Measurements on WSSe (P3m1) find an optical gap of 1.89 eV (film, 1 layer, 4 K, reflectance contrast and photoluminescence). Within GFN1-xTB (tight binding), WSSe (P-6m2, No. 187) (under biaxial strain of -0.8% in the (0001) plane) is found to have a calculated E<sub>g</sub> of 0.96 eV.

K<sub>4</sub>NaCl<sub>5</sub> (R-3m, No. 166) ((0001) biaxial strain, ε<sub>∥</sub> = +2.4%, ε<sub>⊥</sub> = 0) was studied in r²SCAN, where its calculated E<sub>g</sub> equals 5.43 eV.